Task: estimate the PET-OMAD-S (machine-learned potential) result for monoclinic ordered Sn₀.₄Ge₀.₆ in C2/m.
Answer: E_form 0.04 eV per atom

Q: What does r²SCAN give for Zr2MgIn in Cmmm?
A: The cell volume per atom is 21.9 Å³ per atom.

Q: What does PBEsol give for tetragonal gold palladium arsenide (AuPd₅As) in P4/mmm?
A: The cell volume per atom is 15.6 Å³ per atom.

Task: estimate the r²SCAN result for rhombohedral ordered Mg₀.₅Zn₀.₅Se in R3m ((0001)-plane biaxial strain: +3%).
Answer: cell volume per atom 25.4 Å³ per atom

Task: estimate the MACE-MPA-0+D3(BJ) (machine-learned potential) result for orthorhombic PTaO₄ in Amm2.
Answer: E_form -2.38 eV per atom

Q: What does r²SCAN give for BaAgZn2 in Fm-3m (on the lattice of BaMgZn2)?
A: The calculated band gap is 0.00 eV.

Task: estimate the PBEsol result for tetragonal Rb₂Zn₂H₄ClF in I4/mmm.
Answer: E_form -0.61 eV per atom

Task: estimate the MVS result for hexagonal MgGeS₂ in P6₃mc.
Answer: calculated smallest direct gap 2.487 eV

Task: estimate the r²SCAN result for Ta5Au in Cmmm.
Answer: cell volume per atom 17.7 Å³ per atom

Q: What does r2SCAN+D3(BJ) give for monoclinic Mo₃S₃Se₂Te in Cm ((001)-plane biaxial strain: +0.75%)?
A: The cell volume per atom is 20.3 Å³ per atom.

Task: estimate the r²SCAN result for cubic magnesium telluride (MgTe) in F4̄3m (+2.4% [001] uniaxial strain, lateral dimensions fixed).
Answer: average distance from each atom to its closest neighbor 2.821 Å, shortest Te–neighbor distance in the first coordination shell 2.821 Å and longest center-to-vertex distance in the Te coordination polyhedron 2.821 Å

Q: What does rVV10 give for zincblende CdS ([001] axis strained uniaxially by +0.5%)?
A: The cell volume per atom is 26.2 Å³ per atom.
Experimentally, unstrained CdS (F-43m) has a volume of 24.81 Å³/atom (diffraction).

Q: What does r²SCAN give for tetragonal Ba₅Bi₂OS in P4/mmm?
A: The E_form is -1.80 eV per atom.

Q: What does r²SCAN give for tetragonal AgAlSiSe₄ in I4̄?
A: The E_form is -0.64 eV per atom.

Q: What does r2SCAN+rVV10 give for orthorhombic WPd₂ intermetallic in Immm?
A: The D(E) averaged from about 0.2 eV below to about 0.2 eV above E_F is 0.540 states/eV per atom and the Fermi-surface average of v_F is 5.229 10⁵ m/s.

Q: What does optPBE-vdW give for YC2 in Fmmm?
A: The cell volume per atom is 14.1 Å³ per atom.
Measurements on YC2 (I4/mmm) find a volume of 13.95 Å³/atom (diffraction).

Q: What does HSE06 give for orthorhombic Ta₂NbAsSb₂ in Amm2?
A: The E_form is -0.33 eV per atom.

Q: What does HISS give for rhombohedral In₄GaAs₂Sb₃ in R3m?
A: The calculated smallest direct gap is 0.250 eV.

Q: What does r²SCAN give for CdAl4As4S in R3m (+0.75% biaxial strain in the (0001) plane)?
A: The lowest zone-center optical phonon frequency (negative if imaginary) is 42.15 cm⁻¹, the lattice thermal conductivity at 300 K, averaged over x, y and z is 19.92 W/(m·K), the lattice thermal conductivity perpendicular to the c axis at 300 K is 25.92 W/(m·K) and the lattice thermal conductivity (κ_xx + κ_yy + κ_zz)/3 at 300 K with one isotope per element is 20.17 W/(m·K).

Task: estimate the PBEsol result for orthorhombic Li₂H₄O₂BrI in Pmm2 (remark: without LO-TO splitting).
Answer: top zone-centre optical mode 3357 cm⁻¹

Q: What does evGW0@PBEsol give for orthorhombic LaAuOS in Cmme?
A: The calculated band gap is 1.45 eV.

Task: estimate the rev-vdW-DF2 result for tetragonal platinum germanide (Pt₂Ge) in I4/mmm (keeping the Pt₂Si lattice).
Answer: D(E) averaged from about 0.2 eV below to about 0.2 eV above E_F 0.253 states/eV per atom and Fermi-surface average of v_F 10.42 10⁵ m/s

Task: estimate the LDA result for cubic hafnium sulfide (HfS₂) in Fd3̄m.
Answer: calculated smallest direct gap 0.229 eV

Task: estimate the r²SCAN result for SiC in Imm2 (at 4 GPa).
Answer: lowest zone-center optical phonon frequency (negative if imaginary) 323.6 cm⁻¹

Q: What does r²SCAN give for tetragonal CsCdBi intermetallic in P4/nmm?
A: The a is 5.093 Å, the cell length c is 9.099 Å, the calculated density is 6.393 g cm⁻³, the average distance from each atom to its closest neighbor is 3.331 Å, the shortest Cd–neighbor distance in the first coordination shell is 3.068 Å and the longest center-to-vertex distance in the Cd coordination polyhedron is 3.068 Å.

Task: estimate the HSEsol result for orthorhombic magnesium cadmium zinc sulfide (MgCd₂Zn₂S₅) in Imm2.
Answer: m_e* 0.20 m₀

Task: estimate the r²SCAN result for monoclinic barium tungsten sulfide (BaW₂S₆) in C2/m.
Answer: E_form -1.01 eV per atom

Task: estimate the HSE06 result for rhombohedral yttrium chromium oxide (YCrO₃) in R3̄c (remark: not the ground state).
Answer: magnetic moment 0.60 Bohr magnetons per atom

Q: What does PBEsol give for WNi3Cd2 in P4/mmm?
A: The incompressibility is 170 GPa.

Task: estimate the r2SCAN+D3(BJ) result for HfZrTiTe6 in P3m1.
Answer: calculated density 6.797 g cm⁻³, average distance from each atom to its closest neighbor 2.849 Å, a 3.913 Å, cell length c 19.95 Å and average distance from the Te site to its 3 nearest neighbors 2.849 Å

Task: estimate the r²SCAN result for tetragonal ordered Ir₂Ge₀.₅Si₀.₅ in P4/mmm (keeping the Ni₄GeSi lattice).
Answer: calculated band gap 0.00 eV

Task: estimate the r²SCAN result for triclinic ZnSiO₃ in P1̄.
Answer: hole effective mass (harmonic mean over directions) 2.190 m₀